Formula; Space group; Case; Theory; Remark; Result; measured
In₄P₃Sb; P3m1; -; DFT (PBE); -; "D_calc 4.860 g/cm3; nearest-neighbor distance averaged over all atoms 2.616 Å; a-axis length 4.321 Å; unit-cell edge length c 14.24 Å; mean distance between the phosphorus site and the 4 closest atoms 2.612 Å"; -
ScAl5N6; P3m1; -; DFT (PBEsol); -; "D_calc 3.296 g/cm3; nearest-neighbor distance averaged over all atoms 1.908 Å; a-axis length 3.141 Å; unit-cell edge length c 15.56 Å; mean distance between the scandium site and the 4 closest atoms 2.038 Å"; -
SrMgCl₄; Cmc2₁; -; DFT (PBE); -; "D_calc 2.694 g/cm3; nearest-neighbor distance averaged over all atoms 2.590 Å; a-axis length 4.916 Å; b-axis length 18.53 Å; unit-cell edge length c 6.864 Å; avg. 1NN shell distance (Cl site) 2.510 Å"; -
MoSTe; R3m; -; r²SCAN+D3(BJ); -; "D_calc 6.658 g/cm3; nearest-neighbor distance averaged over all atoms 2.519 Å; a-axis length 3.351 Å; unit-cell edge length c 19.66 Å; mean distance between the molybdenum site and the 3 closest atoms 2.425 Å"; -
Co2Ge; Pnma; -; DFT (PBEsol); -; "D_calc 9.514 g/cm3; nearest-neighbor distance averaged over all atoms 2.343 Å; a-axis length 4.949 Å; b-axis length 3.770 Å; unit-cell edge length c 7.128 Å; mean distance between the cobalt site and the 13 closest atoms 2.553 Å"; "a = 5.02, b = 3.82, c = 7.26 Å (orthorhombic Co2Si-type, XRD, on the paper's own axes); Co2Ge (hexagonal, P63/mmc): density = 8.91 g/cm³"
InCuSnBi; P3m1; -; DFT (r2SCAN); -; "D_calc 8.364 g/cm3; nearest-neighbor distance averaged over all atoms 2.776 Å; a-axis length 4.495 Å; unit-cell edge length c 5.742 Å; mean distance between the indium site and the 8 closest atoms 3.082 Å"; -
Si₂SeCTe₅; P3m1; -; rev-vdW-DF2; -; "D_calc 5.896 g/cm3; nearest-neighbor distance averaged over all atoms 2.726 Å; a-axis length 3.943 Å; unit-cell edge length c 16.43 Å"; -
Ba₂AuAlCl₈; P4mm; -; PBE+D3(BJ); -; "D_calc 4.031 g/cm3; nearest-neighbor distance averaged over all atoms 2.650 Å; a-axis length 4.862 Å; unit-cell edge length c 13.63 Å; mean distance between the aluminum site and the 5 closest atoms 2.402 Å"; -
Pb₂ZrHfO₆; Fm3̄m; -; DFT (PBEsol); -; "D_calc 9.228 g/cm3; nearest-neighbor distance averaged over all atoms 2.228 Å; a-axis length 8.250 Å; mean distance between the hafnium site and the 6 closest atoms 2.053 Å"; -
Mg₂CdZnTe₄; P3m1; -; DFT (PBEsol); -; "D_calc 4.747 g/cm3; nearest-neighbor distance averaged over all atoms 2.730 Å; a-axis length 4.488 Å; unit-cell edge length c 14.78 Å; mean distance between the tellurium site and the 4 closest atoms 2.757 Å"; -
HfVN₂; Pmma; Pmm2 configuration, 67% heteroatomic pairs; DFT (PBE); -; "D_calc 10.26 g/cm3; nearest-neighbor distance averaged over all atoms 2.181 Å"; -
B2 RuSi; -; -; DFT (PBE); -; "D_calc 8.472 g/cm3; nearest-neighbor distance averaged over all atoms 2.543 Å; a-axis length 2.936 Å; mean distance between the silicon site and the 8 closest atoms 2.543 Å"; density = 8.5 g/cm³ (β, B2), a = 2.9 Å (α, CsCl type)
Y₂PdInPb₄; P4/mmm; -; DFT (PBEsol); -; "D_calc 10.40 g/cm3; nearest-neighbor distance averaged over all atoms 3.184 Å; a-axis length 4.701 Å; unit-cell edge length c 8.867 Å; mean distance between the lead site and the 12 closest atoms 3.263 Å"; -
alpha-Sn; -; -; DFT-LDA; doubtful; D_calc 5.810 g/cm3; density = 5.77 g/cm³ (α (gray tin, diamond cubic))
Na₃Sb; Pmm2; -; DFT (PBEsol); -; "D_calc 2.832 g/cm3; nearest-neighbor distance averaged over all atoms 3.268 Å; a-axis length 3.426 Å; b-axis length 5.418 Å; unit-cell edge length c 6.026 Å; mean distance between the sodium site and the 12 closest atoms 3.419 Å"; Na3Sb (hexagonal, P63/mmc): density = 2.67 g/cm³ (calculated from crystal structure)
CuScF₂Br₂; P4mm; -; PBE+D3(BJ); -; "D_calc 4.583 g/cm3; nearest-neighbor distance averaged over all atoms 2.294 Å; a-axis length 3.644 Å; unit-cell edge length c 8.358 Å; avg. 1NN shell distance (Br site) 2.597 Å"; -